| formula | space group | system | method | remark | result | measured |
|---|---|---|---|---|---|---|
| pyrochlore lead pyrotantalate | Fd-3m, cubic | at p = 6 GPa | DFT-PBE | - | electron effective mass 0.99 m_e | - |
| hexagonal close-packed elemental magnesium | - | (10-10) biaxial strain, ε = +1.5% | DFT-r2SCAN | without LO-TO splitting | maximum zone-center phonon frequency (no LO-TO splitting) 257 cm-1 | unstrained Mg (hcp, P63/mmc): highest zone-centre phonon 7.23 THz (290 K, Γ3+ mode, from force-constant fit to measured phonon data) |
| HfW<sub>2</sub>VN<sub>2</sub> | P4mm, tetragonal | - | PET-OMat-S (machine-learned potential) | - | cell volume per atom 12 A^3/atom | - |
| AlGaO3 | R3c | +0.5% uniaxial strain along [0001] | DFT-PBEsol | - | cell volume per atom 9 A^3/atom | - |
| KBaZrNbO<sub>6</sub> | F-43m, cubic | +1.6% (001) biaxial strain, out-of-plane dimension fixed | SCAN | - | electron effective mass 0.53 m_e | - |
| PbSnF<sub>2</sub>Br<sub>2</sub> | P4mm, tetragonal | with the lattice vectors of PbSnF<sub>2</sub>Cl<sub>2</sub> | GLLB-SC | - | electron effective mass 0.40 m_e | - |
| Na<sub>2</sub>ScBiSb | P4/nmm, tetragonal | - | DFT-PBEsol | - | lattice parameter a 4.231 Å; lattice parameter c 16.94 Å; density 4.617 g cm⁻³; mean nearest-neighbor separation 3.040 Å; d<sub>min</sub>(Bi–first shell) 3.002 Å; longest Bi bond length in the first coordination shell 3.487 Å | - |
| Al<sub>3</sub>PAsSb | P3m1, trigonal | [11-20] axis strained uniaxially by -2% | PET-OMAD-S+D3(BJ) (machine-learned potential) | without LO-TO splitting | maximum zone-center phonon frequency (no LO-TO splitting) 434 cm-1 | - |
| ScGa<sub>2</sub>In<sub>3</sub>N<sub>6</sub> | C2/m, monoclinic | [001] axis strained uniaxially by +2% | mBJ | - | hole conductivity effective mass (directional harmonic mean) 0.709 m_e | - |
| MnFe<sub>3</sub> | P4/mmm, tetragonal | - | MEAM (force field) | - | cell volume per atom 12 A^3/atom | - |
| YTaO4 | P21 | +2.25% shear strain between [001] and [010] | DFT-PBEsol | - | hole conductivity effective mass (directional harmonic mean) 1.907 m_e; E(ε) − E(0) 1.491 meV per atom; shear stress 1.805 GPa | - |
| Ta<sub>2</sub>ZnPb | Pmmm, orthorhombic | - | DFT (LDA) | - | N(E) within ~0.2 eV of E<sub>F</sub> 0.596 states/eV per atom | - |
| ordered Cd<sub>0.5</sub>Zn<sub>0.5</sub>S | P3m1, trigonal | (11-20) biaxial strain, ε = +3% | DFT (LDA) | - | calculated band gap 1.1 eV | - |
| Bi₂SSeTe | R3m, No. 160 | R3m-ordered, unlike-pair fraction 100% | PBE+D3(BJ) | - | lattice parameter a 4.171 Å; lattice parameter c 28.64 Å; density 7.578 g cm⁻³; mean nearest-neighbor separation 2.947 Å | - |
| ordered Si<sub>0.5</sub>Ge<sub>0.5</sub> | P6<sub>3</sub>mc, hexagonal | - | DFT-PBE | doubtful: the gap is so narrow that the bands may be inverted | hole conductivity effective mass (directional harmonic mean) 0.100 m_e | - |
| molybdenum mononitride | P6<sub>3</sub>/mmc, hexagonal | - | MACE-MPA-0 (machine-learned potential) | without LO-TO splitting | maximum zone-center phonon frequency (no LO-TO splitting) 622 cm-1 | - |
| SnSiO4 | Cmmm | on the lattice of TiSiO4 | GW (G0W0 from LDA) | - | calculated minimum direct band gap 5.952 eV | - |
| GeSSe | P3m1 | - | PBE+D3(BJ) | without LO-TO splitting | maximum zone-center phonon frequency (no LO-TO splitting) 353 cm-1 | - |
| Mn<sub>2</sub>Ni<sub>4</sub>HgGe | R-3m, rhombohedral | - | DFT-PBE | - | N(E) within ~0.2 eV of E<sub>F</sub> 0.685 states/eV per atom; spin polarization near E<sub>F</sub> -23.78 %; maximum site-projected spin moment 3.531 μ_B | - |
| NbAsO5 | P4/nmm | - | PBE0@PBE | - | calculated band gap 6.0 eV | - |
| Zr4Si3Ge | P2/m | - | rev-vdW-DF2 | - | calculated band gap 0.0 eV | - |
| AgBiO<sub>2</sub> | C2/c, monoclinic | - | DFT-PBEsol | - | hole conductivity effective mass (directional harmonic mean) 0.592 m_e | - |
| zinc monoxide | - | [1-100] axis strained uniaxially by +2% | SevenNet-l3i5 (machine-learned potential) | - | lowest optical phonon frequency at Γ (imaginary shown as negative) 90.91 cm-1 | - |
| BaCaRu<sub>2</sub>O<sub>6</sub> | I-42m, tetragonal | - | DFT-r2SCAN | - | cell volume per atom 12 A^3/atom | - |
| Te<sub>2</sub>GeO<sub>6</sub> | P2<sub>1</sub>/c, monoclinic | [001] axis strained uniaxially by +3% | PBE0@PBE | - | calculated band gap 5.9 eV | - |
| Sn<sub>3</sub>SSe<sub>5</sub> | P3m1, trigonal | - | PBE+D3(BJ) | - | formation energy per atom -0.4 eV/atom | - |
| Pt<sub>2</sub>NiAg<sub>2</sub>Cu<sub>7</sub> | Pmm2, orthorhombic | - | DFT (LDA) | - | N(E) within ~0.4 eV of E<sub>F</sub> 0.461 states/eV per atom | - |
| MgS | P63mc | - | DFT-PBE | - | cell volume per atom 23 A^3/atom | MgS (Fm-3m): volume 17.61 Å³/atom (diffraction) |
| Li<sub>2</sub>MnRhF<sub>7</sub> | Ima2, orthorhombic | - | PBE+U | - | lattice parameter a 10.95 Å; length of lattice vector b 6.794 Å; lattice parameter c 7.867 Å | - |
| WTeMoO<sub>9</sub> | P3m1, trigonal | +4.5% shear, axes [0001] and [1-100] | DFT-PBEsol | doubtful | electron effective mass 0.87 m_e | - |
| LaPd2Ga3 | P6/mmm | -1.2% biaxial strain in the (10-10) plane | DFT-PBEsol | - | N(E) within ~0.2 eV of E<sub>F</sub> 0.412 states/eV per atom; E(ε) − E(0) 3.757 meV per atom; avg. in-plane stress (+ = tension) -2.752 GPa | - |
| ordered Cd<sub>0.5</sub>Zn<sub>0.5</sub>O | P3m1, trigonal | - | DFT-r2SCAN | - | cell volume per atom 14 A^3/atom | - |